DFT results

optB88-vdW run on Ca-Cd compound CaCd2 [P6/mmm, hexagonal] finished: average volume per atom = 26 Å3/atom
GGA-PBE run on cubic CsO4Cl finished: min. optical phonon freq. at Γ (imag. as negative) = 22.94 cm-1, one-third of the trace of the high-frequency dielectric tensor = 2.091
HSE06@PBE run on indium aluminum oxide (InAlO3) [R3, rhombohedral] finished: computed bandgap = 4.0 eV
GGA-PBE run on Fe3Co3Ga2C [P4mm], -1% biaxial strain in the (001) plane finished: average volume per atom = 11 Å3/atom
HSE run on lead zirconium hafnium oxide (Pb2ZrHfO6) [P4mm, tetragonal] finished: computed bandgap = 3.2 eV
GGA-PBEsol run on PtIr3GeSi3 [Pm], +0.8% uniaxial strain along [010] finished: maximum first-shell Si–neighbour separation r_max = 2.849 angstrom, average lateral strain = -0.262 %
r²SCAN run on SnCuPF [P4/mmm, tetragonal] finished: density of states within about 0.2 eV of the Fermi energy = 0.127 states/eV per atom, Voigt–Reuss–Hill shear modulus = 42.09 GPa, Hill Young's modulus EH = 107.3 GPa, C11 = 112.1 GPa, C12 = 37.89 GPa, C13 = 40.11 GPa
GGA-PBE run on TaVO4 [Cmmm] finished: ρ_calc = 7.275 g cm⁻³, ⟨dNN⟩ = 2.000 angstrom, unit-cell edge length a = 6.610 angstrom, b = 6.738 angstrom, unit-cell parameter c = 3.032 angstrom, ⟨dNN⟩ (V site, 6-fold coordination) = 2.021 angstrom
LDA run on dhcp aluminium, P = 6 GPa finished: density of states within about 0.2 eV of the Fermi energy = 0.380 states/eV per atom, average Fermi velocity = 12.95 10⁵ m/s
r²SCAN run on barium aluminum silicide (BaAlSi) [P-6m2, hexagonal] finished: E_f = -0.5 eV per atom
GGA-PBEsol run on manganese iron telluride (Mn2FeTe3) [R-3c, rhombohedral], biaxially strained by -1.5% in the (0001) plane finished: magnetic moment = 1.2 μB/atom
HSE06@PBE run on Al3Sb2As [I-4m2, tetragonal] finished: computed smallest direct gap = 1.532 eV
GGA-PBE run on Ge2SiC [Cm] finished: density of states within about 0.2 eV of the Fermi energy = 0.190 states/eV per atom
rSCAN run on Ni3ZnN [Pm-3m], on the lattice of Ni3ZnC finished: computed bandgap = 0.0 eV [observed: unstrained Ni3ZnN (perovskite, Pm-3m): band gap = 0 eV (a metal, no gap)]
GGA-PBEsol run on nickel silicide (Ni7Si4) [P-6m2, hexagonal], biaxially strained by -0.5% in the (0001) plane finished: unit-cell edge length a = 3.802 angstrom, unit-cell parameter c = 9.728 angstrom, ρ_calc = 7.133 g cm⁻³, ⟨dNN⟩ = 2.285 angstrom, shortest center-to-vertex distance in the Si coordination polyhedron = 2.195 angstrom, maximum first-shell Si–neighbour separation r_max = 2.520 angstrom
HSE03 run on lead zirconate titanate 50/50 [Pmm2, orthorhombic] finished: computed smallest direct gap = 3.385 eV
CHGNet 0.3.0 (machine-learned potential) run on B27-titanium monoboride, biaxially strained by +2% in the (100) plane finished: average volume per atom = 11 Å3/atom [observed: unstrained TiB (Pnma): volume = 10.67 Å³/atom (diffraction)]
PET-OMat-S (machine-learned potential) run on ScLuO3 [P3m1], -2% uniaxial strain along [1-100] finished: energy difference ΔE with respect to the unstrained lattice = -0.513 meV/atom, σ (uniaxial, tension positive) = 0.299 GPa
LDA run on CdZn3S3Se [R3m], -0.5% uniaxial strain along [0001] finished: computed smallest direct gap = 1.291 eV
PBE+D3 run on cadmium mercury selenide (CdHgSe2) [P-4m2, tetragonal] finished: total energy with respect to the P3m1 structure = -2.65 meV/atom
PET-OMAD-S (machine-learned potential) run on tellurium [P3_121, trigonal] (remark: doubtful: it includes the strain energy of another functional's geometry) finished: total energy with respect to the C2/m structure = 3.26 meV/atom
GGA-PBEsol run on cesium potassium nickel fluoride (CsKNiF6) [F-43m, cubic], in the CsRbNiF6 lattice finished: min. optical phonon freq. at Γ (imag. as negative) = 46.47 cm-1
r²SCAN run on barium lead tin oxide (Ba2PbSnO6) [P4/mmm, tetragonal], [110] axis strained uniaxially by +1% finished: average lateral strain = -0.220 %
SevenNet-l3i5 (machine-learned potential) run on potassium lanthanum zirconium oxide (KLaZr2O6) [P4/mmm, tetragonal] finished: min. optical phonon freq. at Γ (imag. as negative) = -107.4 cm-1